DFT results

formula, symmetry, system, functional, remark, highest optical phonon frequency at Γ [cm-1], lab value
w-boron nitride, -, (10-10)-plane biaxial strain: -2%, PET-OMat-S (machine-learned potential), without LO-TO splitting, 1131, "unstrained BN (hexagonal, AA' stacking, P63/mmc): highest zone-centre phonon 1366 cm⁻¹ (Raman spectroscopy)"
ordered Ge0.75Sn0.25, P-4m2, -, PET-OMAD-S (machine-learned potential), without LO-TO splitting, 255, -
NbRh, P4/mmm, -, DFT-PBEsol, without LO-TO splitting, 223, -
hcp Sr, P63/mmc, -, DFT-PBEsol, without LO-TO splitting, 95, -
AgNi, P-3m1, -, PET-OMat-S (machine-learned potential), without LO-TO splitting, 253, -
TaHf2C3, P-3m1, -, DFT-r2SCAN, without LO-TO splitting, 662, -
CP2Sr, R-3m, -, DFT-PBEsol, without LO-TO splitting, 1278, -
ordered Hf0.25Zr0.5Ti0.25N, I-4m2, -, DFT-r2SCAN, without LO-TO splitting, 541, -
theta-Al2Cu, I4/mcm, at 1.5 GPa, PET-OMAD-S (machine-learned potential), without LO-TO splitting, 328, -
ScGaN2, R3m, -, DFT-PBEsol, without LO-TO splitting, 640, -
C2HfNZr2, P3m1, -, DFT-PBEsol, without LO-TO splitting, 638, -
Ba2N, R-3m, "+3% biaxial strain in the (0001) plane, other dimensions held", SevenNet-l3i5 (machine-learned potential), without LO-TO splitting, 180, -
GaN3Sc2, I4/mmm, -, DFT-PBEsol, without LO-TO splitting, 647, -
germanium, -, at 4.5 GPa, DFT-PBEsol, without LO-TO splitting, 306, Ge (Fd-3m) at ambient pressure: highest zone-centre phonon 301 cm⁻¹ (Raman spectroscopy)
AgAl2Cu, P3m1, -, DFT-PBEsol, without LO-TO splitting, 335, -
TaTiMo2, Fm-3m, -, PET-MAD-S 1.6 (machine-learned potential), without LO-TO splitting, 257, -